[DFT-r2SCAN] Ru2GaAl in Fm-3m (remark: without LO-TO splitting): top optical phonon = 322 cm⁻¹
[DFT-PBEsol] Sb4AlNAs4 in I-4 (remark: without LO-TO splitting): top optical phonon = 381 cm⁻¹
[DFT-PBEsol] CaZn2TeO6 in R3 (remark: without LO-TO splitting): top optical phonon = 691 cm⁻¹
[PET-OMAD-S (machine-learned potential)] Al2B4N5Sb in #146 (remark: without LO-TO splitting): top optical phonon = 1165 cm⁻¹
[DFT-r2SCAN] ordered Zr0.25Ti0.25Hf0.5O2 in #71 (remark: without LO-TO splitting): top optical phonon = 808 cm⁻¹
[DFT-PBEsol] Ta-Au-Ag compound TaAuAg in #129 (remark: without LO-TO splitting): top optical phonon = 192 cm⁻¹
[DFT-r2SCAN] FeNiP in P4/nmm (remark: without LO-TO splitting): top optical phonon = 453 cm⁻¹
[DFT-r2SCAN] ordered Lu2TiMg0.5Zn0.5N in #139 (remark: without LO-TO splitting): top optical phonon = 506 cm⁻¹
[DFT-PBEsol] K2MoO2S2 in #15 (remark: without LO-TO splitting): top optical phonon = 868 cm⁻¹
[DFT-r2SCAN] Zr-Fe-Rh-Ga compound ZrFeRhGa in #216, biaxially strained by -0.75% in the (001) plane (remark: without LO-TO splitting): top optical phonon = 240 cm⁻¹
[DFT-PBEsol] Ba4Mg2PtAuSn4 in Imm2 (remark: without LO-TO splitting): top optical phonon = 275 cm⁻¹
[PET-OMat-S (machine-learned potential)] tantalum selenide (Ta2Se3) in #11, biaxially strained by -2% in the (010) plane (remark: without LO-TO splitting): top optical phonon = 281 cm⁻¹
[PET-OMAD-S (machine-learned potential)] Ir-Rh-Al compound IrRhAl2 in #67 (remark: without LO-TO splitting): top optical phonon = 408 cm⁻¹
[DFT-r2SCAN] ferroelectric LiNbO3, sheared by +3.6% between the [0001] and [1-100] axes (remark: without LO-TO splitting): top optical phonon = 890 cm⁻¹ [experimental value: unstrained LiNbO3 (R-3): highest zone-centre phonon = 738 cm⁻¹ (powder, Raman scattering)]
[DFT-r2SCAN] hafnium aluminum silicide (Hf2AlSi2) in #71, (010) in-plane biaxial strain of +1.6%, no out-of-plane cell relaxation (remark: without LO-TO splitting): top optical phonon = 439 cm⁻¹
[DFT-r2SCAN] CuIr3 in Cmmm, -2.4% uniaxial strain along [100] (remark: without LO-TO splitting): top optical phonon = 237 cm⁻¹
[DFT-r2SCAN] Ti-Pt-Al compound Ti2PtAl3 in #65 (remark: without LO-TO splitting): top optical phonon = 361 cm⁻¹
[DFT-PBEsol] CSi3 in #187 (remark: without LO-TO splitting): top optical phonon = 746 cm⁻¹
[DFT (LDA)] zirconium chloride (ZrCl4) in #121, at 4 GPa (remark: without LO-TO splitting): top optical phonon = 436 cm⁻¹
[DFT-PBEsol] zinc titanium oxide (Zn2TiO4) in #74 (remark: without LO-TO splitting): top optical phonon = 672 cm⁻¹ [experimental value: Zn2TiO4 (alloy, Fd-3m): highest zone-centre phonon = 721 cm⁻¹ (295 K, polarized Raman)]
[DFT-HSE06] Sc2S in P4/nmm, -0.75% biaxial strain in the (100) plane (remark: without LO-TO splitting): top optical phonon = 355 cm⁻¹
[MACE-MPA-0 (machine-learned potential)] strontium ruthenium cadmium oxide (Sr2RuCdO6) in #12 (remark: without LO-TO splitting): top optical phonon = 681 cm⁻¹
[MACE-MPA-0 (machine-learned potential)] CdZnSn2As4 in I-4, at 1.5 GPa (remark: without LO-TO splitting): top optical phonon = 228 cm⁻¹
[DFT-r2SCAN] potassium hafnium tungsten oxide (K2HfWO6) in #225 (remark: without LO-TO splitting): top optical phonon = 921 cm⁻¹